Computed values

According to PBE, RhLaB (P6_3/mmc) has an E_form of -0.47 eV per atom.
At the r2SCAN level, RuBaH8 (P4/nnc) shows a total magnetic moment per atom of 0.00 μB/atom.
According to r2SCAN, Eu2HF3 (P4/nmm) has an E_form of -3.23 eV per atom.
According to r2SCAN, BeCo2Re2Si (Cmcm) has a volumetric mass density of 13.23 g cm⁻³, an E_coh per atom of 5.80 eV per atom and a DOS at E_F of 0.549 per eV per atom.
At the r2SCAN+U level, CrKO2 (P6_3/mmc) shows an E_form of -2.14 eV per atom.
According to PBE, TaTi2N3 (Immm) has a total magnetic moment per atom of 0.00 μB/atom.
According to r2SCAN+rVV10, Zn5Rh3 (Im-3m) has a modulus of elasticity in shear of 71 GPa and an E-modulus of 189 GPa.
At the r2SCAN+U level, MnCaF6 (R-3) shows an E_form of -3.21 eV per atom.
At the r2SCAN+rVV10 level, Ba2GeSe4 (P21/m) shows an E_form of -1.60 eV per atom.
At the r2SCAN+rVV10 level, K3HS (P21/m) shows an E_form of -0.83 eV per atom.
At the r2SCAN level, Fe4NiZnO8 (R3m) shows a cell volume per atom of 10.5 Å³/atom.
According to PBE, AlCoLi3 (P4mm) has a total magnetic moment per atom of 0.02 μB/atom.
At the r2SCAN+U level, Mn2NiO4 (Cmc2_1) shows a maximum magnetic moment on an individual atom of 4.10 μB, a magnetisation μ_0M of 0.00 T and a min(E_non-FM) − E_FM of -29 meV per magnetic atom. As measured, Mn2NiO4 (Fd-3m) has a saturation moment per atom of 0.0943 μB (cation distribution parameter y = 0.80).
According to r2SCAN+rVV10, TiNdKO4 (P4/nmm) has a cell volume per atom of 13.7 Å³/atom.
At the r2SCAN level, Li4Eu2InSb (R-3m) shows an E_form of -0.54 eV per atom.
According to r2SCAN, LiYSn (P63/mmc) has a cell volume per atom of 23.3 Å³/atom.
According to r2SCAN, PtUAs (P6_3mc) has a maximum magnetic moment on an individual atom of 2.58 μB, a magnetisation μ_0M of 0.55 T, an unsigned degree of spin polarisation at E_F of 81 % and a min(E_non-FM) − E_FM of 6 meV per magnetic atom.
According to r2SCAN, Cs2RhF7 (Fmmm) has a cell volume per atom of 19.2 Å³/atom.
At the r2SCAN level, TaTiKO5 (P2_1/m) shows a volumetric mass density of 4.75 g cm⁻³, an energy above the lowest-energy combination of other phases of 70 meV atom⁻¹ and an E_coh per atom of 6.47 eV per atom.
At the r2SCAN+U level, K2Fe7O10 (P1) shows an E_form of -1.55 eV per atom.
At the HSE06 level, Sr3BrCl5 (P3m1) shows a cell volume per atom of 29.6 Å³/atom.
According to r2SCAN, AgCsClF2 (I4/mcm) has a volumetric mass density of 4.68 g cm⁻³, an energy above the lowest-energy combination of other phases of 62 meV atom⁻¹, an E_coh per atom of 3.10 eV per atom and a DOS at E_F of 0.13 per eV per atom.
According to r2SCAN+U+rVV10, MoVRbBr6 (P3m1) has an E_form of -1.23 eV per atom.
At the r2SCAN+U level, Re2FeMnO8 (P-1) shows a calculated electronic band gap of 0.56 eV.
According to r2SCAN+rVV10, FeRb2I4 (P2_1/m) has a volumetric mass density of 4.12 g cm⁻³, an energy above the lowest-energy combination of other phases of 9 meV atom⁻¹ and an E_coh per atom of 2.89 eV per atom.
At the r2SCAN level, RuYO3 (Pnma) shows a cell volume per atom of 11.4 Å³/atom.
At the HSE06 level, SnHfCl6 (P-31c) shows a calculated electronic band gap of 3.09 eV.
At the r2SCAN level, HfAgRbF6 (Cc) shows an E_form of -3.24 eV per atom.
According to r2SCAN+rVV10, ordered In0.5Al0.5Cl2 (P2_1/c) has a calculated electronic band gap of 4.24 eV.
At the PET-OMat, harmonic (on a structure that the potential relaxed and DFT didn't) level, VNaH4 (P4/mmm) shows a MLIP-predicted lowest ω_opt(Γ) (< 0 if imaginary) of 168 cm⁻¹, a ML-potential frequency of the top Gamma-point phonon excluding the LO shift of 1325 cm⁻¹, a lowest phonon frequency at cell-doubling wavevectors from a machine-learning potential (negative if imaginary) of 90 cm⁻¹, a frequency of the most unstable phonon mode with a machine-learned interatomic potential (negative, or 0 if all modes are stable) of 0 cm⁻¹, a highest phonon frequency from a machine-learned interatomic potential of 1333 cm⁻¹ and an average phonon frequency from a machine-learning interatomic potential of 736 cm⁻¹.
According to r2SCAN+rVV10, HgLiPO4 (P-42_1m) has a total magnetic moment per atom of 0.00 μB/atom.
At the r2SCAN+U level, MnNiLa2O6 (C2/m) shows a maximum magnetic moment on an individual atom of 2.73 μB, a magnetisation μ_0M of 0.50 T and a min(E_non-FM) − E_FM of 29 meV per magnetic atom. Experiment gives MnNiLa2O6 (P21/c) a saturation moment per atom of 0.439 μB (polycrystal, 5 K, magnetization up to 5 T). Experiment gives MnNiLa2O6 (double perovskite) an ordered moment of 3 μB (ceramic, for Mn, neutron diffraction).